Calculated properties

Compound & Symmetry & System & Method & Volume [Å³/atom] & lab value \\
\hline
trigonal In3NAs2 & P3m1, No. 156 & - & DFT (PBEsol) & 24 & - \\
wurtzite InAs & P63mc & - & DFT (PBE) & 30 & InAs (F-43m): volume 27.79 Å³/atom (diffraction) \\
hexagonal WC & P63/mmc, No. 194 & - & PET-MAD-S 1.6 (machine-learned potential) & 11 & WC (P-6m2): volume 10.38 Å³/atom (diffraction) \\
VS2 & P-3m1 & - & PBE+D3(BJ) & 16 & - \\
hexagonal PtNiSi & P63/mmc, No. 194 & - & DFT (PBEsol) & 12 & - \\
trigonal Cr2WHfN4 & P3m1, No. 156 & under biaxial strain of -1% in the (0001) plane & SevenNet-l3i5 (machine-learned potential) & 10 & - \\
ZrTiN2 & P4/mmm & - & r2SCAN meta-GGA & 11 & - \\
hexagonal SnSSe & P63mc, No. 186 & under biaxial strain of -0.8% in the (0001) plane & PBE+D3(BJ) & 24 & - \\